Calculated properties

- Th3Si2 [P4/mbm, No. 127], +2% biaxial strain in the (100) plane: SevenNet-l3i5 (machine-learned potential) volume 26.2 Å³ per atom; vs expt.: unstrained Th3Si2 (P4/mbm): volume = 25.50 Å³/atom (diffraction)
- MgHgZnS3 [P3m1, No. 156], -0.8% biaxial strain in the (0001) plane: LDA volume 21.4 Å³ per atom
- WMo2 [Fmmm, No. 69], +1.5% uniaxial strain along [001]: EAM (force field) volume 15.9 Å³ per atom
- Al3NP2 [P3m1, No. 156]: PET-OMat-S (machine-learned potential) volume 17.2 Å³ per atom